First-principles data

Ir2SiO6 (Pnma, #62), without spin polarization | r2SCAN | volume 9.6 Å3/atom
SrBi2O6 (P-31m, #162) | r2SCAN | volume 16.1 Å3/atom; vs experimental value: volume = 15.77 Å³/atom (diffraction)